Crystal	Symmetry	Case	Theory	Remark	Result	experiment
orthorhombic PtRh2Mg5	Pbam, orthorhombic	Co_Pt, 1 in 4	PBEsol	-	substitutional energy 2.3 eV	-
monoclinic Ga2In2Se3Te	Pm, monoclinic	nanosheet, 1 layer	r2SCAN+D3(BJ)-ATM	-	E_f -0.5 eV atom⁻¹	-
tetragonal AgTaHf	P4/nmm, tetragonal	-	r2SCAN+D3(BJ)	-	electronic DOS in a window of about ±0.2 eV centered on the Fermi energy 0.790 states/eV per atom	-
YScCSe	R3m	(11-20) surface, 8.9 Å film	PBEsol	-	computed minimum vertical band gap 0.538 eV	-
rhombohedral TaS2H	R3m, rhombohedral	P_S (site 1 of 2), 1 in 14	HSE06+D3(BJ)	-	computed largest eigenvalue gap in the neighborhood of the Fermi level 1.776 eV; computed energy of the lowest unoccupied state relative to the highest occupied state 0.428 eV; total spin magnetic moment of the cell 1 Bohr magnetons; largest single-site spin moment (m_max) 0.292 Bohr magnetons	-
orthorhombic Al8P7As	Amm2, orthorhombic	neutral V_P (site 2 of 5), 32-atom cell	rMGGAC	doubtful	total spin magnetic moment of the cell 1 Bohr magnetons	-
MnBiS2Cl	Pnma	(010) surface, 3.8 Å film	HSE06	not the ground state	ionization energy 6.6 eV	-
Ca2SF2	P-3m1	(11-20) surface, 9.7 Å film	r2SCAN+D3(BJ)	-	electron affinity (EA) 1.2 eV	-
hexagonal RuTiP	P-62m, hexagonal	-	PBEsol	-	electronic DOS in a window of about ±0.2 eV centered on the Fermi energy 0.750 states/eV per atom	-
orthorhombic MgSi2O5	Cmcm, orthorhombic	(001)-oriented surface, 4.8 Å film	HSE06	-	mean nearest-neighbour distance 1.661 Å; slab thickness d between the centres of the outermost atoms 3.938 Å; shortest interatomic contact 1.548 Å	-
orthorhombic Na3H2I	Immm, orthorhombic	-	LDA	-	computed minimum vertical band gap 3.657 eV	-
monoclinic Mo3WSe4Te4	Cm, monoclinic	nanosheet, 3 layers	r2SCAN+D3(BJ)	-	cleaving energy 0.5 J m-2	-
MgV4GaC2	P-6m2	-	PBEsol	without LO-TO splitting	highest-frequency Γ mode without LO–TO splitting 725 cm⁻¹	-
orthorhombic Fe2ScCP	Cmcm, orthorhombic	Ti_Sc, 1 in 6	HSE06	-	electronic DOS in a window of about ±0.4 eV centered on the Fermi energy 0.300 states/eV per atom	-
hexagonal BiCuSr	P-6m2, hexagonal	Sb_Bi, 1 in 8	r2SCAN+rVV10+SOC	-	substitutional energy -0.6 eV	-
paratellurite (TeO2)	-	Mo_Te, 12.5% Mo	HSE06	-	computed largest eigenvalue gap in the neighborhood of the Fermi level 1.641 eV; computed energy of the lowest unoccupied state relative to the highest occupied state 1.641 eV; total spin magnetic moment of the cell 2 Bohr magnetons	undoped TeO2 (P41212): band gap = 3.58 eV (powder, 295 K, diffuse reflectance)
tetragonal Pt3RuLa2P4	P-4m2, tetragonal	-	r²SCAN	-	electronic DOS in a window of about ±0.4 eV centered on the Fermi energy 0.443 states/eV per atom	-
AlCu	P21/m	(010) surface, 8.0 Å film	PBEsol	-	workfunction 4.7 eV	-
tetragonal Al6CuTi	P4/mmm, tetragonal	Mg_Ti, 1 in 4	BLYP	-	electronic DOS in a window of about ±0.4 eV centered on the Fermi energy 0.452 states/eV per atom	-
monoclinic RuYO4	P2_1/c, monoclinic	(001)-oriented surface, 3.6 Å film	r²SCAN	-	workfunction 4.9 eV	-
tetragonal RhTi5Sb2	I4/mcm, tetragonal	-	vdW-DF3-opt2	-	electronic DOS in a window of about ±0.4 eV centered on the Fermi energy 1.274 states/eV per atom	-
orthorhombic Mg2SiO4	Cmc2_1, orthorhombic	Na_Si, 1 in 6	PBEsol	doubtful: the cell isn't fully relaxed	total spin magnetic moment of the cell 3 Bohr magnetons; largest single-site spin moment (m_max) 0.476 Bohr magnetons	-
tetragonal CuLuAs2	P4/nmm, tetragonal	Co_Cu, 1 in 8	r²SCAN	-	substitutional energy 0.4 eV	-
tetragonal PdZr2Si2	P4/mbm, tetragonal	neutral Si_i, 40-atom cell	MS0	-	electronic DOS in a window of about ±0.4 eV centered on the Fermi energy 0.338 states/eV per atom	-